{"formula": "Rh-Ni compound RhNi", "sg": "R-3m, rhombohedral", "case": "at the lattice parameters of CoNi", "xc": "LDA", "net magnetic moment μ [μB/atom]": 0.00}
{"formula": "NiFe", "sg": "Pmmn", "case": "+2% biaxial strain in the (001) plane", "xc": "r²SCAN", "net magnetic moment μ [μB/atom]": 1.75, "experimental value": "unstrained Fe0.5Ni0.5 (alloy, Fm-3m): saturation moment per atom = 1.56 μB (single crystal, 300 K, disordered, volume magnetization)"}
{"formula": "Cu2TiSnO6 (copper titanium tin oxide)", "sg": "R3, rhombohedral", "xc": "mBJ", "net magnetic moment μ [μB/atom]": 0.20}
{"formula": "α-iron", "xc": "PBE", "net magnetic moment μ [μB/atom]": 2.07, "experimental value": "saturation moment per atom = 2.2 μB (bcc)"}
{"formula": "Co-Ni-Cu compound CoNiCu", "sg": "Cm, monoclinic", "xc": "r²SCAN", "net magnetic moment μ [μB/atom]": 0.83}
{"formula": "WVS2Se2", "sg": "P3m1, trigonal", "case": "at the lattice parameters of WMoS2Se2", "xc": "HSE06", "net magnetic moment μ [μB/atom]": 0.17}
{"formula": "ordered MnGa0.5Al0.5Ge", "sg": "P4mm, tetragonal", "case": "(110)-plane biaxial strain: -2.4%", "xc": "PBE", "net magnetic moment μ [μB/atom]": 0.55}
{"formula": "LaCeBr6 (lanthanum cerium bromide)", "sg": "P-6, hexagonal", "case": "uniaxially strained by -2% along [11-20]", "xc": "PBE+D3(BJ)+U", "net magnetic moment μ [μB/atom]": 0.12}
{"formula": "CoNi2Cu2", "sg": "R3m", "xc": "PBE", "net magnetic moment μ [μB/atom]": 0.52}
{"formula": "MnMgCl2Br2", "sg": "C2/m, monoclinic", "xc": "rVV10", "net magnetic moment μ [μB/atom]": 0.83}
{"formula": "Fe-Mn-Zn compound FeMn3Zn4", "sg": "P4/mmm, tetragonal", "case": "(001)-plane biaxial strain: +1%", "xc": "PBE+rVV10L", "net magnetic moment μ [μB/atom]": 1.33}
{"formula": "TiNiSi-type MnNiGe", "case": "uniaxially strained by +2.4% along [010]", "xc": "optB88-vdW", "net magnetic moment μ [μB/atom]": 0.98}
{"formula": "CrCoI4 (chromium cobalt iodide)", "sg": "Cmmm, orthorhombic", "case": "at p = 2 GPa", "xc": "PBEsol", "net magnetic moment μ [μB/atom]": 0.17}
{"formula": "α-manganese telluride", "sg": "P6_3/mmc, hexagonal", "case": "uniaxially strained by -3% along [0001]", "xc": "LDA", "net magnetic moment μ [μB/atom]": 0.00}
{"formula": "Co-Ni-Cu compound Co4Ni3Cu", "sg": "Pmmm, orthorhombic", "xc": "LDA", "net magnetic moment μ [μB/atom]": 1.00}
{"formula": "Rb2KCrF6 (rubidium potassium chromium fluoride)", "sg": "Fm-3m, cubic", "case": "at the lattice parameters of Rb2AgCrF6", "xc": "PBE", "net magnetic moment μ [μB/atom]": 0.30}
{"formula": "ZrRu6Si6", "sg": "P6/mmm", "xc": "PBEsol", "remark": "doubtful", "net magnetic moment μ [μB/atom]": 0.04}
{"formula": "Co-Pd compound Co2Pd", "sg": "P-3m1, trigonal", "case": "ε_biax = +1.5% in the (0001) plane, all other strains zero", "xc": "LDA", "net magnetic moment μ [μB/atom]": 1.22}
{"formula": "MnFe2Si (manganese iron silicide)", "sg": "R-3m, rhombohedral", "xc": "PBE", "remark": "doubtful", "net magnetic moment μ [μB/atom]": 0.00, "experimental value": "MnFe2Si (Fm-3m): saturation moment per atom = 0.4625 μB (2 K, spontaneous magnetization)"}
{"formula": "iron(II) selenide (FeSe)", "sg": "P6_3/mmc, hexagonal", "case": "uniaxially strained by +1.5% along [1-100]", "xc": "LDA", "net magnetic moment μ [μB/atom]": 0.81}
{"formula": "InScMn2O6 (indium scandium manganese oxide)", "sg": "P-3m1, trigonal", "case": "in the ferromagnetic phase", "xc": "optB88-vdW", "net magnetic moment μ [μB/atom]": 0.74}
{"formula": "CoCuAl2", "sg": "P3m1", "xc": "PBE", "net magnetic moment μ [μB/atom]": 0.28}
{"formula": "Fe-Co-Ni compound Fe5Co3Ni2", "sg": "P4/mmm, tetragonal", "xc": "LDA", "net magnetic moment μ [μB/atom]": 1.90}
{"formula": "Ta3Mn3Sb2 (tantalum manganese antimonide)", "sg": "Pmm2, orthorhombic", "case": "(010)-plane biaxial strain: +1.2%", "xc": "PBE", "net magnetic moment μ [μB/atom]": 0.71}